DFT results

When Ti2GaS (R3m) is calculated with r2SCAN meta-GGA, the formation energy is -0.93 eV/atom.
We ran HSE06 hybrid DFT on Pb2SeTe (Pmm2) (+0.8% uniaxial strain parallel to [010]) and found that its cell volume per atom is 32.8 Å3/atom.
When Zr2Pt2GaSb (I-42d) (+1.6% uniaxial strain parallel to [110]) is calculated with r2SCAN meta-GGA (remark: without LO-TO splitting), the maximum zone-center phonon frequency (no LO-TO splitting) is 232 1/cm.
We ran PET-OMAD-S (machine-learned potential) on ScTiCu4GaAl (P4/mmm) and found that its formation energy is -0.37 eV/atom.
When In2Sb2TeS3Se2 (Pm) is calculated with SCAN+rVV10, the hole conductivity effective mass (directional harmonic mean) is 0.489 m₀.
We ran HSE06 hybrid DFT on Mg2BeSe3 (Cc) (on the lattice of Mg2BeS3) and found that its ⟨dNN⟩ is 2.237 Å and its mean first-shell distance ⟨R⟩ for the Se site is 2.144 Å.
We ran HSE06+BSE on AlVO4 (Cmcm) and found that its EB of the lowest-lying direct exciton is 1.277 eV, its lowest bright exciton energy is 3.470 eV and its BSE refractive index at 589 nm is 2.099.
We ran PET-MAD-S 1.6 (machine-learned potential) on W4C3 (Cmmm) (remark: without LO-TO splitting) and found that its maximum zone-center phonon frequency (no LO-TO splitting) is 756 1/cm.
We ran HSE06 hybrid DFT on P-Ti3AlC (+2.25% uniaxial strain parallel to [110]) and found that its cell volume per atom is 14.4 Å3/atom.
When HfPdNi (I4mm) is calculated with HSE06 hybrid DFT, the average DOS within approximately ±0.2 eV of the Fermi level is 0.497 states/eV per atom and the mean magnitude of the group velocity on the Fermi surface is 4.793 10⁵ m/s.
When Hf2Au3Li (P4mm) is calculated with MACE-MPA-0 (machine-learned potential), the c11 is 121.9 GPa, the c12 is 123.0 GPa, the c13 is 102.8 GPa, the c33 is 203.7 GPa and the c44 is 38.11 GPa.
We ran GGA-PBEsol on AgAl3Bi2Te2 (P-4m2) and found that its cell volume per atom is 31.0 Å3/atom.
We ran MACE-MPA-0 (machine-learned potential) on Ag2SnCdCl6 (R3) and found that its VRH shear modulus G is 5.73 GPa, its isotropic Young's modulus in the Voigt–Reuss–Hill (VRH) scheme is 16.34 GPa, its c11 is 50.59 GPa, its c12 is 34.17 GPa, its c13 is 31.22 GPa and its c33 is 44.67 GPa.
When BeZn3Se4 (P-43m) is calculated with GGA-PBEsol, the average lattice thermal conductivity at 300 K is 16.51 W m-1 K-1 and the isotropic average of the lattice thermal conductivity tensor at 300 K in the absence of isotopic disorder is 17.76 W m-1 K-1.
We ran GGA-PBEsol on Zr4C3O (Pm-3m) and found that its formation energy is -1.43 eV/atom.
When InGa2AlSb4 (I-42m) is calculated with HSE06 hybrid DFT, the a is 6.245 Å, the c is 12.50 Å, the mass density is 5.233 g/cm³ and the ⟨dNN⟩ is 2.686 Å.
We ran rVV10 on HfSTe (P3m1) and found that its cell volume per atom is 27.2 Å3/atom.
When unstrained TaS2 (2H, P63/mmc) is measured, the highest zone-centre phonon is 400 cm⁻¹ (Raman spectroscopy). When TaS2 (R-3m) (-2.4% uniaxial strain parallel to [1-100]) is calculated with HSE06+D3(BJ) (remark: without LO-TO splitting), the maximum zone-center phonon frequency (no LO-TO splitting) is 407 1/cm.
We ran MACE-MPA-0 (machine-learned potential) on TbY2AuZn2 (P-3m1) and found that its formation energy is -0.53 eV/atom.
Experimentally, unstrained Co2Si (Pnma) has a volume of 10.89 Å³/atom (diffraction). We ran GGA-PBEsol on Co2Si (Fm-3m) (+2% (001) biaxial strain) and found that its cell volume per atom is 12.0 Å3/atom.
When Sc2O2Se (P-3m1) is calculated with MACE-MPA-0 (machine-learned potential), the cell volume per atom is 14.6 Å3/atom.
We ran GGA-PBEsol on Ca2Pd2Zn (Immm) (remark: without LO-TO splitting) and found that its maximum zone-center phonon frequency (no LO-TO splitting) is 213 1/cm.
As measured, LaOF (P4/nmm) has a volume of 16.32 Å³/atom (diffraction). When tetragonal LaOF (P4/nmm) is calculated with SevenNet-l3i5+D3(BJ) (machine-learned potential), the cell volume per atom is 16.0 Å3/atom.
We ran rVV10 on Sc2SnS4 (R-3m) (cell parameters taken from Sc2GeS4) (remark: without LO-TO splitting) and found that its maximum zone-center phonon frequency (no LO-TO splitting) is 351 1/cm.
When CdZnS2 (R3m) is calculated with GGA-PBEsol, the minimum optical phonon frequency ω_min at the Γ point (imaginary modes negative) is 35.00 1/cm.
Measurements on H2 (solid, P63/mmc) at ambient pressure find a band gap of 15.0 eV (solid molecular hydrogen). We ran RS-DDH on H (Pa-3) (at 4 GPa) and found that its computed minimum direct energy gap is 14.12 eV.
We ran r2SCAN+rVV10 on Ti3Co2Ga3 (P-62m) and found that its average DOS within approximately ±0.2 eV of the Fermi level is 0.446 states/eV per atom.
We ran r2SCAN meta-GGA on Fe2Co3 (I4/mmm) and found that its average DOS within approximately ±0.2 eV of the Fermi level is 0.425 states/eV per atom, its spin polarization near the Fermi level is -35.81 % and its largest on-site spin moment is 3.030 Bohr magnetons.
When TiSnS3Se (Pm) (at 8 GPa) is calculated with r2SCAN+D3(BJ), the average DOS within approximately ±0.2 eV of the Fermi level is 0.147 states/eV per atom.
When NbAl2C2 (R-3m) is calculated with OFR2, the cell volume per atom is 11.8 Å3/atom.
When ZnInAlS4 (I-4) (+3% (100) biaxial strain) is calculated with r2SCAN meta-GGA, the c is 10.73 Å, the mass density is 3.417 g/cm³, the ⟨dNN⟩ is 2.313 Å, the shortest Zn nearest-neighbour distance is 2.355 Å, the longest Zn bond length in the first coordination shell is 2.358 Å and the (100) out-of-plane strain is -3.360 %.
When In3AlP2Sb2 (Pmm2) (cell parameters taken from In3AlAs2Sb2) is calculated with r2SCAN meta-GGA (remark: without LO-TO splitting), the maximum zone-center phonon frequency (no LO-TO splitting) is 341 1/cm.